DFT results

Q: What does PBEsol give for ZnSiN2 in R3m (on the lattice of ZnGeN2)?
A: The calculated band gap is 0.2 eV.

Task: estimate the PBEsol result for ordered Zr2Al0.5In0.5N in P-6m2.
Answer: calculated band gap 0.0 eV

Q: What does HSE06 give for K3NaTe2O6 in P-3 (-2.4% biaxial strain in the (0001) plane)?
A: The calculated band gap is 4.8 eV.

Task: estimate the LDA result for In6As5Sb in P3m1 (-3% biaxial strain in the (11-20) plane) (remark: doubtful: so small a gap may close between the k-points).
Answer: calculated band gap 0.0 eV

Task: estimate the HSE06 result for titanium orthosilicate in P2 (-0.8% uniaxial strain along [010]).
Answer: calculated band gap 5.8 eV

Task: estimate the optB88-vdW result for Ge5HfN8 in I-4.
Answer: calculated band gap 1.2 eV

Q: What does HSE06 give for aluminium nitride in Fm-3m?
A: The calculated band gap is 6.1 eV.
Experimentally, AlN (2H, P63mc) has a band gap of 6.2 eV (300 K).

Task: estimate the HSE06@PBE result for ordered Mg0.5Zn0.5S0.5Se0.5 in P3m1.
Answer: calculated band gap 2.9 eV

Q: What does PBE+D3 give for silver(I) chloride in P63mc (remark: doubtful: it relaxed to a cell whose proportions differ from the given one's by over 8%)?
A: The calculated band gap is 1.2 eV.
In the lab, AgCl (Fm-3m) shows a band gap of 3.2 eV (298 K).

Task: estimate the PBEsol result for ordered Si2.5GeSn0.5C in R3m.
Answer: calculated band gap 0.0 eV

Task: estimate the PBE+D3(BJ) result for TaMoS3Se in P-3m1 (-1.2% uniaxial strain along [11-20]).
Answer: calculated band gap 0.0 eV

Task: estimate the HSE06 result for ordered YSc2.5In0.5N4 in Cmmm (+2.25% shear strain between [010] and [001]).
Answer: calculated band gap 1.5 eV

Q: What does HSE06@PBE give for KNbO3 in Pm-3m (+1% biaxial strain in the (001) plane)?
A: The calculated band gap is 3.4 eV.

Q: What does PBE0@PBE give for LaYTa2O8 in P2 (+2% biaxial strain in the (010) plane)?
A: The calculated band gap is 6.6 eV.

Q: What does PBE give for MnS in P63/mmc (on the lattice of MnSe)?
A: The calculated band gap is 0.0 eV.

Q: What does HSEsol give for titania in P3121 (on the lattice of GeO2)?
A: The calculated band gap is 5.2 eV.
In the lab, unstrained TiO2 (phase not stated) shows a band gap of 3.0 eV (298 K).

Q: What does GLLB-SC give for ordered ZnS0.75Te0.25 in Cm (at 8 GPa)?
A: The calculated band gap is 1.9 eV.

Task: estimate the HSE06 result for MgZn2O3 in I-4m2 (-1.2% biaxial strain in the (001) plane).
Answer: calculated band gap 3.2 eV
When MgZn2O3 (alloy, P63mc) is measured, the band gap is 3.99 eV (film, optical transmission).

Task: estimate the HSE06 result for Ga3PAs2 in P3m1.
Answer: calculated band gap 1.4 eV

Q: What does PBEsol give for NaSr2SiCl in P4mm?
A: The calculated band gap is 0.0 eV.

Q: What does PBEsol give for a 2D form of ordered NbTe0.75S0.25Se (+3.2% uniaxial strain along a shortest lattice vector)?
A: The calculated band gap is 0.0 eV.

Q: What does HSE06@PBE give for zinc indium selenide in Ama2?
A: The calculated band gap is 1.6 eV.
When ZnIn2Se4 (thiogallate, I-4) is measured, the band gap is 1.74 eV (300 K, indirect, optical).

Task: estimate the WC result for layered Li2MnO3 in C2/m (+1.6% uniaxial strain along [010]).
Answer: calculated band gap 1.8 eV
Experiment gives unstrained Li2MnO3 (C2/m) an optical gap of 2.03 eV (roughly, at an unstated temperature, from the optical absorption edge).

Q: What does r2SCAN give for zinc(II) selenide in R3m?
A: The calculated band gap is 2.0 eV.
In experiments on ZnSe (F-43m), the band gap is 2.67 eV (300 K, direct).

Task: estimate the PBEsol result for LiBiV4O12 in P-1.
Answer: calculated band gap 1.5 eV

Task: estimate the HSE06 result for Pb2ZrTiO6 in P4mm.
Answer: calculated band gap 3.5 eV

Task: estimate the PBEsol result for GeTiO4 in I41md.
Answer: calculated band gap 1.3 eV

Q: What does r2SCAN+D3(BJ) give for CuCdInO3 in P3m1 (at 20 GPa)?
A: The calculated band gap is 0.0 eV.

Q: What does PBEsol give for lithium orthotitanate in Cmcm?
A: The calculated band gap is 4.7 eV.

Q: What does BLYP give for Ga6InN7 in R-3m (at 6 GPa)?
A: The calculated band gap is 0.5 eV.

Q: What does GW (G₀W₀@PBEsol) give for GeSiN2O in P21 (-0.75% biaxial strain in the (100) plane)?
A: The calculated band gap is 5.8 eV.

Task: estimate the HSE06@PBE result for trigonal Se in P3121 (+1% uniaxial strain along [11-20]).
Answer: calculated band gap 1.5 eV
Experiment gives unstrained Se (grey (trigonal), P3121) a band gap of 1.8 eV.